Calculated properties

We ran rVV10 on TiPt2S6 [C2/m] and found that its calculated VBM–CBM gap is 0.51 eV.
When WTi2Ge2Si4 [C222] is calculated with BEEF-vdW, the calculated VBM–CBM gap is 0.00 eV.
As measured, Zn4InGaO7 (amorphous) has an optical gap of 2.85 eV (298 K, nominal target composition, film Zn content differs, Tauc plot). When Zn4InGaO7 [P63/mmc] (+2.4% biaxial strain in the (0001) plane, other dimensions held) is calculated with hybrid DFT (HSE06), the calculated VBM–CBM gap is 2.64 eV.
We ran hybrid DFT (HSE06) on ordered InP0.6Sb0.4 [I-4m2] and found that its calculated VBM–CBM gap is 0.51 eV.
As measured, MoMgO4 (C2/m) has an optical gap of 4.97 eV (the energy at which the edge's Urbach tails converge, from 100 to 500 K, by optical absorption, on a single crystal). We ran DFT (LDA) on MoMgO4 [Cmcm] and found that its calculated VBM–CBM gap is 3.91 eV.
When Te2Se [P6_3mc] (uniaxial [1-100] strain of +1%) is calculated with HSE06+D3, the calculated VBM–CBM gap is 0.78 eV.
When K2TlGaSe6 [Cm] is calculated with HISS, the calculated VBM–CBM gap is 1.04 eV.
When Y3PdCd2 [P4/mmm] is calculated with PBEsol+DMFT, the calculated VBM–CBM gap is 0.00 eV.
When SnHf2S3Se3 [R3] is calculated with hybrid DFT (HSE06), the calculated VBM–CBM gap is 0.98 eV.
We ran HSEsol on AlIn2As3 [Cmc2_1] and found that its calculated VBM–CBM gap is 1.09 eV.
When ordered Sc0.5In0.5N [R-3m] is calculated with DD-RSH-CAM, the calculated VBM–CBM gap is 3.15 eV.
When Sc2CsF7 [Cmmm] is calculated with DFT (PBEsol), the calculated VBM–CBM gap is 5.56 eV.
When NbTe2Br2 [P-1] (cell parameters taken from NbSe2Br2) is calculated with HSE06+D3(BJ), the calculated VBM–CBM gap is 0.79 eV.
When Al2NaS3I [Cm] ((001) plane strained biaxially by -2.25%) is calculated with DFT (r2SCAN), the calculated VBM–CBM gap is 3.00 eV.
We ran hybrid DFT (HSE06) on ScZrRuCu [F-43m] and found that its calculated VBM–CBM gap is 0.00 eV.
When NbInTlKTe4 [I222] is calculated with DFT (PBEsol), the calculated VBM–CBM gap is 0.78 eV.